{"compound": "HfRhIn5", "space_group": "P4/mmm", "system": "at 2 GPa", "method": "DFT (LDA)", "volume [Å³ per atom]": 20.0}
{"compound": "NaRhS2 (sodium rhodium sulfide)", "space_group": "P-3m1, trigonal", "method": "DFT (r2SCAN)", "volume [Å³ per atom]": 17.8}
{"compound": "Ba5BiPO2", "space_group": "Cm", "method": "DFT (PBEsol)", "volume [Å³ per atom]": 31.1}
{"compound": "In4BP4Sb", "space_group": "Imm2", "method": "GAM", "volume [Å³ per atom]": 24.7}
{"compound": "Rh2O3(II)-type Fe2O3", "space_group": "Pbcn", "method": "DFT (r2SCAN)", "volume [Å³ per atom]": 10.0, "measured": "Fe2O3 (R-3c): volume 10.06 Å³/atom (diffraction)"}
{"compound": "LuIn2 intermetallic", "space_group": "P6/mmm, hexagonal", "method": "hybrid DFT (HSE06)", "volume [Å³ per atom]": 24.4}
{"compound": "CdPb4S5", "space_group": "I4/mmm", "system": "-1% uniaxial strain along [100]", "method": "hybrid DFT (HSE06)", "volume [Å³ per atom]": 25.6}
{"compound": "C4 Cl3 Co1 O4 Si1", "space_group": "R3, rhombohedral", "system": "uniaxial strain ε = +0.75% along [11-20]", "method": "r2SCAN+rVV10", "volume [Å³ per atom]": 18.4}
{"compound": "MgHg2ZnSe4 (magnesium mercury zinc selenide)", "space_group": "Ama2, orthorhombic", "method": "MACE-MPA-0 (machine-learned potential)", "volume [Å³ per atom]": 28.1}
{"compound": "Ba6MgAg intermetallic", "space_group": "I4/mmm, tetragonal", "method": "PET-OMat-S (machine-learned potential)", "volume [Å³ per atom]": 51.4}
{"compound": "Au4Pd4Ge (gold palladium germanide)", "space_group": "I4/mmm, tetragonal", "method": "HSE12s", "volume [Å³ per atom]": 16.3}
{"compound": "zincite (zinc oxide)", "method": "Tersoff (force field)", "volume [Å³ per atom]": 11.8, "measured": "volume 11.90 Å³/atom (293 K, diffraction)"}
{"compound": "FeIr8 intermetallic", "space_group": "I4/mmm, tetragonal", "system": "biaxial ε∥ = +2%, (001) plane", "method": "DFT (r2SCAN)", "volume [Å³ per atom]": 14.3}
{"compound": "Lu5 S1 Se4", "space_group": "I4/mmm, tetragonal", "system": "biaxial ε∥ = -3%, (001) plane", "method": "DFT (r2SCAN)", "volume [Å³ per atom]": 20.9}
{"compound": "CdSnCl6 (cadmium tin chloride)", "space_group": "R-3, rhombohedral", "method": "PET-OMat-S (machine-learned potential)", "volume [Å³ per atom]": 26.5}
{"compound": "GdLa3O (gadolinium lanthanum oxide)", "space_group": "P4/mmm, tetragonal", "method": "hybrid DFT (HSE06)", "volume [Å³ per atom]": 28.4}
{"compound": "BaMoS4 (barium molybdenum sulfide)", "space_group": "I41/a, tetragonal", "system": "biaxial ε∥ = +1.6%, (001) plane", "method": "DFT (r2SCAN)", "volume [Å³ per atom]": 29.0}
{"compound": "Cs1 I1 O6 Pt1", "space_group": "P312, trigonal", "method": "DFT (PBEsol)", "volume [Å³ per atom]": 17.6}
{"compound": "tetragonal BiOBr", "space_group": "P4/nmm", "system": "-3% biaxial strain in the (001) plane", "method": "rev-vdW-DF2", "volume [Å³ per atom]": 20.9, "measured": "unstrained BiOBr (P4/nmm): volume 20.64 Å³/atom (diffraction)"}
{"compound": "BeAg2PbS4 (beryllium silver lead sulfide)", "space_group": "I-42m, tetragonal", "method": "PET-MAD-S 1.6 (machine-learned potential)", "volume [Å³ per atom]": 22.0}
{"compound": "Y3Pd2In3", "space_group": "P-62m", "system": "-1.6% biaxial strain in the (0001) plane", "method": "r2SCAN+D3(BJ)", "volume [Å³ per atom]": 22.6}
{"compound": "ZrSc2Pt3In3 intermetallic", "space_group": "Amm2, orthorhombic", "method": "hybrid DFT (HSE06)", "volume [Å³ per atom]": 19.3}
{"compound": "CaSiOSe2", "space_group": "P212121", "method": "hybrid DFT (HSE06)", "volume [Å³ per atom]": 22.5}
{"compound": "S4 Se2 Sn2 Zr1", "space_group": "C2/m, monoclinic", "system": "biaxial ε∥ = +3%, (001) plane", "method": "PET-MAD-S 1.6+D3(BJ) (machine-learned potential)", "volume [Å³ per atom]": 24.9}
{"compound": "NbRh2 intermetallic", "space_group": "P63/mmc, hexagonal", "method": "SevenNet-l3i5 (machine-learned potential)", "volume [Å³ per atom]": 15.8}
{"compound": "PbMn2F6", "space_group": "P-31m", "system": "no spin", "method": "optB88-vdW", "volume [Å³ per atom]": 13.9}
{"compound": "Fe3Co3Ni intermetallic", "space_group": "I4mm, tetragonal", "method": "DFT (PBEsol)", "volume [Å³ per atom]": 10.7}
{"compound": "Ag3 Cu1 Hg2 S8 Si2", "space_group": "P1, triclinic", "system": "pressure: 0.5 GPa", "method": "PET-MAD-S 1.6 (machine-learned potential)", "volume [Å³ per atom]": 21.4}
{"compound": "C6H4Br2O2S", "space_group": "Pc", "method": "rVV10", "volume [Å³ per atom]": 13.3}
{"compound": "carbon diselenide", "space_group": "P42/mnm, tetragonal", "method": "rVV10", "volume [Å³ per atom]": 29.4}
{"compound": "C6H2Cl2O4", "space_group": "P21/c, monoclinic", "system": "biaxial ε∥ = +2%, (001) plane", "method": "rVV10", "volume [Å³ per atom]": 12.3, "measured": "unstrained C6H2Cl2O4 (P21/c): volume 12.31 Å³/atom (100 K, diffraction)"}
{"compound": "In4GaN5 (indium gallium nitride)", "space_group": "I4/m, tetragonal", "system": "uniaxial strain ε = +1.6% along [100]", "method": "MACE-MPA-0 (machine-learned potential)", "volume [Å³ per atom]": 12.4}